[HSE06@PBE] InBN2 (Pmm2): calculated VBM–CBM gap = 1.27 eV
[PBE+D4] Al3GaZn2O8 (Cm), -4.5% (010) biaxial strain: electron effective mass = 0.33 m_0
[DFT (r2SCAN)] tetragonal SnK2Cl6: calculated VBM–CBM gap = 3.26 eV
[DFT-PBEsol] Ni2PtCuAl2 (P-4m2), at 5 GPa: lattice parameter along the a axis = 4.058 Å, lattice constant c = 5.280 Å, D_calc = 8.210 g/cm3, mean distance to the closest neighbouring atom = 2.384 Å, minimum distance from Pt to its nearest neighbors = 2.449 Å, longest Pt bond length in the first coordination shell = 2.640 Å
[CHGNet 0.3.0+D3(BJ) (machine-learned potential)] MoSSe (P-6m2), -1.6% [1-100] uniaxial strain: mean atomic volume = 18.4 Å³/atom
[DFT-PBEsol] α-quartz-type CO2, external pressure of 2.5 GPa: lattice parameter along the a axis = 4.008 Å, lattice constant c = 4.581 Å, D_calc = 3.440 g/cm3, mean distance to the closest neighbouring atom = 1.391 Å, minimum distance from C to its nearest neighbors = 1.391 Å, longest C bond length in the first coordination shell = 1.397 Å; vs experimental value: CO2 (dry ice, Pa-3) at ambient pressure: density 1.563 g/cm³
[DFT-PBEsol] Mn2ZrTiO6 (R3) (remark: not the ground state): mean atomic volume = 11.3 Å³/atom
[SCAN] CsRb (P4/mmm) (remark: doubtful: it relaxed to a cell whose proportions differ from the given one's by over 8%): N(E) within ~0.2 eV of EF = 1.007 states/eV per atom, mean Fermi velocity ⟨vF⟩ = 5.224 10⁵ m/s
[DFT (r2SCAN)] Zr3HfO8 (Pmm2), +0.5% (010) biaxial strain: mean atomic volume = 11.3 Å³/atom
[PET-OMat-S (machine-learned potential)] SiSn (R-3m): mean atomic volume = 27.6 Å³/atom
[DFT-PBEsol] GeSiCSn (Pmm2): lattice parameter along the a axis = 3.235 Å, b = 3.968 Å, lattice constant c = 5.551 Å, D_calc = 5.394 g/cm3, mean distance to the closest neighbouring atom = 2.112 Å
[DFT-PBE] SnNi2Dy2 (P4/mbm): lattice parameter along the a axis = 7.362 Å, lattice constant c = 3.652 Å; vs experimental value: a = 7.303, c = 3.691 Å (single crystal, single-crystal X-ray diffraction)
[PET-OMat-S (machine-learned potential)] Mn2Au2AsSb (P4mm) (remark: without LO-TO splitting): maximum zone-center phonon frequency (no LO-TO splitting) = 183 cm^-1
[PET-OMat-S (machine-learned potential)] beta-Fe2PO5, +1% [110] uniaxial strain: strain-induced change in total energy = 0.631 meV atom⁻¹, longitudinal stress in uniaxial tension (+) or compression (−) = 1.734 GPa
[DFT-PBE] ReMoS4 (P-6m2) (remark: doubtful: it includes the strain energy of another functional's geometry): E_form = -0.55 eV/atom
[MACE-MPA-0+D3(BJ) (machine-learned potential)] InScAl2O6 (Cm): B0 = 132 GPa
[AM05] SnIn6AlZr10 (P-31m): N(E) within ~0.4 eV of EF = 0.984 states/eV per atom
[revTPSS] W2Mo2GeSi7 (P4mm), +2.4% biaxial strain in the (001) plane, other dimensions held: calculated VBM–CBM gap = 0.00 eV
[DFT-PBEsol] LiK2Te3 (Cmcm): N(E) within ~0.4 eV of EF = 0.348 states/eV per atom
[hybrid DFT (HSE06)] YGa2AlO6 (Cm): calculated VBM–CBM gap = 4.78 eV
[DFT (r2SCAN)] Sn5GeSi10 (P2), +2% biaxial strain in the (100) plane: lattice parameter along the a axis = 5.684 Å, b = 11.85 Å, lattice constant c = 5.930 Å, D_calc = 3.937 g/cm3, mean distance to the closest neighbouring atom = 2.479 Å, minimum distance from Sn to its nearest neighbors = 2.586 Å
[DFT (LDA)] NbSi2O6 (C222) (remark: doubtful: it includes the strain energy of another functional's geometry): E_form = -2.77 eV/atom
[hybrid DFT (HSE06)] GeInSbTe4, nanosheet, at the lattice parameters of GeBiSbTe4 (remark: doubtful): EA = 4.82 eV
[DFT (r2SCAN)] Co7Mo3Nb3 (R3m): calculated VBM–CBM gap = 0.00 eV
[SevenNet-l3i5 (machine-learned potential)] WS3 (P-42_1m) (remark: doubtful: it includes the strain energy of another functional's geometry): relative energy vs. the P4/nmm polymorph = -173.9 meV atom⁻¹
[DFT-PBEsol] Al2NiRu (P4/mmm): mean atomic volume = 12.6 Å³/atom
[DFT-PBEsol] TaNb3As2Bi2 (Pmm2), +4.5% [001] uniaxial strain: lattice parameter along the a axis = 3.519 Å, b = 3.559 Å, lattice constant c = 12.85 Å, D_calc = 10.60 g/cm3, mean distance to the closest neighbouring atom = 2.701 Å, minimum distance from Nb to its nearest neighbors = 2.643 Å
[HSEsol] w-BN (P63mc), +3% biaxial strain in the (0001) plane, other dimensions held: calculated VBM–CBM gap = 6.60 eV; vs experimental value: unstrained BN (hexagonal, P63/mmc): band gap 6.4 eV (approximate)
[r2SCAN+rVV10] AlMn (Pm-3m), at the lattice parameters of MnPt (remark: doubtful): N(E) within ~0.2 eV of EF = 0.493 states/eV per atom, mean Fermi velocity ⟨vF⟩ = 5.385 10⁵ m/s, spin polarization around the Fermi energy = -47.38 %
[DFT-PBE] TiHfB2 (P2_1/m), -1% (001) biaxial strain: lattice parameter along the a axis = 4.717 Å, b = 3.116 Å, lattice constant c = 6.404 Å, D_calc = 8.751 g/cm3, mean distance to the closest neighbouring atom = 2.131 Å, minimum distance from B to its nearest neighbors = 1.840 Å
[DFT-PBE] tetragonal HfO2 (remark: doubtful): mean distance to the closest neighbouring atom = 2.064 Å, mean distance between the hafnium site and the 4 closest atoms = 2.064 Å
[PBE+U] VLaCa3O6 (C2/c): highest spin moment of any atom = 1.810 μ_B